Q: What does PBEsol give for KNaAl2Te4 [No. 97]?
A: The C13 is 10.15 GPa, the C33 is 69.86 GPa, the C44 is 13.19 GPa, the Voigt-Reuss-Hill Poisson ratio ν_VRH is 0.256, the polycrystalline P-wave velocity is 3.056 km/s and the transverse elastic wave velocity in the polycrystal is 1.749 km/s.

Task: estimate the r2SCAN+D3(BJ) result for AlB5N6 [No. 156] (-1% [1-100] uniaxial strain).
Answer: calculated lowest direct band-gap energy E_dir 5.079 eV

Q: What does PBE give for RuNiGaAl [No. 99] (biaxial ε_∥ = -2%, (001) plane)?
A: The calculated band gap is 0.0 eV.

Task: estimate the vdW-DF-cx result for α-HgI2 (biaxial ε_∥ = +1.2%, (001) plane) (remark: doubtful: it relaxed to a cell whose proportions differ from the given one's by over 8%).
Answer: total energy per atom referenced to zero strain 0.562 meV atom⁻¹ and mean in-plane stress (negative in compression) 0.178 GPa

Q: What does PET-MAD-S 1.6 (machine-learned potential) give for Sc2GaN3 [No. 156]?
A: The volume is 13 Å³ per atom.

Q: What does PBE give for CoGe [No. 194]?
A: The calculated band gap is 0.0 eV.
As measured, CoGe (P213) has a band gap of 0 eV (metallic, no gap).

Task: estimate the HSE06 result for Sn2SSe [Pmc21].
Answer: calculated band gap 1.0 eV

Q: What does PET-MAD-S 1.6 (machine-learned potential) give for ordered W0.5Mo0.5N [No. 156] (biaxial ε_∥ = -1.2%, (0001) plane)?
A: The volume is 12 Å³ per atom.

Q: What does rSCAN give for orthorhombic ZnGeN2 [No. 33]?
A: The m_h* (harmonic average over directions) is 0.480 mₑ.

Task: estimate the r2SCAN result for Ruddlesden-Popper Sr2SnO4 [No. 139] (biaxial ε_∥ = -1%, (001) plane).
Answer: electron effective mass m* 0.36 mₑ

Q: What does r2SCAN give for thorianite (ThO2) (biaxial ε_∥ = +1%, (001) plane)?
A: The lowest zone-center optical phonon frequency (negative if imaginary) is 257.3 cm-1, the average high-frequency dielectric constant is 4.503, the isotropically averaged refractive index n(λ → ∞) is 2.122 and the birefringence (n_e − n_o) is -0.017.
Experiment gives unstrained ThO2 (Fm-3m) an electronic permittivity of 4.3 (square of refractive index above lattice frequencies) and a refractive index of 2.1113 (at 589 nm).

Q: What does HSE06 give for rock-salt InN?
A: The calculated band gap is 0.9 eV.
As measured, InN (wurtzite, P63mc) has a band gap of 0.7 eV (298 K, approximate).

Task: estimate the PET-OMat-S (machine-learned potential) result for TaWGe2Si2 [Amm2].
Answer: volume 15 Å³ per atom

Task: estimate the PBEsol+D3 result for ordered In0.5Ga0.5Sb [No. 46].
Answer: energy relative to the ordered P-4m2 structure 3.232 meV atom⁻¹

Q: What does PBEsol give for RuCo [Cmmm]?
A: The E_form is 0.4 eV per atom.

Task: estimate the r2SCAN+rVV10 result for CuPdNiZn [F-43m] (remark: doubtful).
Answer: density of states within about 0.2 eV of the Fermi energy 0.217 states/eV per atom

Task: estimate the r2SCAN result for ordered PbS0.5Se0.5 [No. 156].
Answer: volume 29 Å³ per atom

Task: estimate the PBEsol+D3(BJ) result for GaB2Sb3 [No. 9] (remark: doubtful: it includes the strain energy of another functional's geometry).
Answer: E_form 0.3 eV per atom

Q: What does PBE give for In3PAs2 [No. 119]?
A: The volume is 29 Å³ per atom.

Q: What does PBE give for Mo [P63/mmc]?
A: The density of states within about 0.2 eV of the Fermi energy is 1.309 states/eV per atom and the average Fermi velocity is 5.199 10⁵ m/s.

Q: What does PBE give for AuAg9In2 [No. 65]?
A: The lattice parameter a is 5.941 Å, the cell parameter along the b axis is 17.84 Å, the cell length c is 4.211 Å, the ρ_calc is 10.40 g/cc, the nearest-neighbor distance averaged over all atoms is 2.940 Å and the shortest center-to-vertex distance in the Au coordination polyhedron is 2.942 Å.

Task: estimate the LDA result for PdAuSn8 [No. 21] (-3% [010] uniaxial strain).
Answer: largest Pd–ligand distance in the first coordination shell 2.777 Å and mean strain normal to the load axis 0.990 %

Task: estimate the MS2 result for an ultrathin sheet of SnS2.
Answer: ionisation energy 7.1 eV

Q: What does rigid-ion Morse (force field) give for ZnSc2O4 [No. 227]?
A: The bulk modulus K is 168 GPa.

Q: What does RPBE give for MgCo6Ge3Si3 [No. 187] (at a pressure of 3 GPa)?
A: The calculated band gap is 0.0 eV.

Q: What does LDA give for cubic perovskite CsCaF3 [No. 221] (remark: without LO-TO splitting)?
A: The highest Γ-point phonon frequency is 411 cm-1.

Q: What does PBE give for Sr2TiNbO6 [No. 87] (biaxial ε_∥ = +3%, (001) plane)?
A: The volume is 13 Å³ per atom.

Task: estimate the SCAN result for ordered Ga0.25Al0.75P [No. 8] (remark: doubtful: it includes the strain energy of another functional's geometry).
Answer: E_form -0.7 eV per atom

Task: estimate the r2SCAN result for an ultrathin sheet of GeO.
Answer: electron effective mass m* 0.63 mₑ

Q: What does PBEsol give for MoNbN2 [No. 123]?
A: The E_form is -0.7 eV per atom.

Task: estimate the PBE result for B12PbSn [P4/mmm].
Answer: volume 11 Å³ per atom

Task: estimate the PBE result for Na2FeO4 [No. 63] (ferromagnetic).
Answer: highest spin moment of any atom 1.261 μB